Calculated properties

r2SCAN gives HfNb3N4 (space group Imm2) (+2% biaxial strain in the (100) plane) a V/N of 11.2 Å³ per atom.

PBE+D3(BJ) predicts that In4ClI3 (space group P3m1) has a V/N of 36.9 Å³ per atom.

AM05 gives tetragonal lanthanum oxychloride (+1.5% biaxial strain in the (001) plane) a V/N of 19.4 Å³ per atom. Experimentally, unstrained LaOCl (P4/nmm) has a volume of 19.47 Å³/atom (293 K, diffraction).

PBEsol predicts that AuTe2I (space group Pmma) (-1.5% biaxial strain in the (010) plane) has a V/N of 29.2 Å³ per atom. In the lab, unstrained AuTe2I (Pmma) shows a volume of 30.24 Å³/atom (diffraction).

PBEsol gives Mg2CdZn3Te6 (space group P3m1) a V/N of 30.7 Å³ per atom.

PBEsol predicts that ScNbSiGe (space group Pmc2_1) has a V/N of 16.5 Å³ per atom.

r2SCAN+D3(BJ) predicts that bismuth tellurobromide (space group Pnma) has a V/N of 33.7 Å³ per atom.

PBEsol predicts that Cd4Zn2S3Se3 (space group P3m1) has a V/N of 24.5 Å³ per atom.

LDA gives bismoclite (bismuth oxychloride) (+2% uniaxial strain along [001]) a V/N of 17.9 Å³ per atom. In the lab, unstrained BiOCl (P4/nmm) shows a volume of 18.59 Å³/atom (diffraction).

GFN1-xTB (tight binding) predicts that Ga2AlP3 (space group C222) (-1.5% biaxial strain in the (010) plane) has a V/N of 21.8 Å³ per atom.

MACE-MPA-0 (machine-learned potential) predicts that spinel cadmium gallate has a V/N of 11.9 Å³ per atom.

PBE predicts that BaSrRu2O6 (space group Amm2) (-0.75% biaxial strain in the (100) plane) has a V/N of 12.9 Å³ per atom.

LDA gives 2H-tin disulfide a V/N of 21.4 Å³ per atom.

SevenNet-l3i5+D3(BJ) (machine-learned potential) predicts that Ta3VN4O4 (space group Cm) (-1.5% uniaxial strain along [010]) has a V/N of 13.2 Å³ per atom.

Tersoff (force field) gives SiGe (space group Cm) (at 2 GPa) a V/N of 21.9 Å³ per atom.

PBE predicts that Al2InGaO6 (space group P-3m1) (+0.8% biaxial strain in the (0001) plane) has a V/N of 10.7 Å³ per atom.

LDA gives LaYGeI2 (space group R3m) (+3% biaxial strain in the (0001) plane) a V/N of 34.1 Å³ per atom.

PBE gives Na2NiTiO4 (space group P2/m) (+1.5% biaxial strain in the (100) plane) a V/N of 10.9 Å³ per atom.

LDA predicts that γ-indium monoselenide has a V/N of 27.9 Å³ per atom.

r2SCAN predicts that B20 PtAl (at 12 GPa) has a V/N of 13.8 Å³ per atom.

PBEsol gives GeSc2Te4 (space group I-4m2) a V/N of 27.9 Å³ per atom.

PBEsol gives alpha-titanium (space group P6_3/mmc) a V/N of 16.7 Å³ per atom. In the lab, it shows a volume of 17.66 Å³/atom (diffraction).

PBE predicts that TeMoO6 (space group P4/mmm) has a V/N of 13.8 Å³ per atom.

PET-MAD-S 1.6 (machine-learned potential) gives KLiNb2O6 (space group C2) (+2.4% biaxial strain in the (001) plane) a V/N of 14.5 Å³ per atom.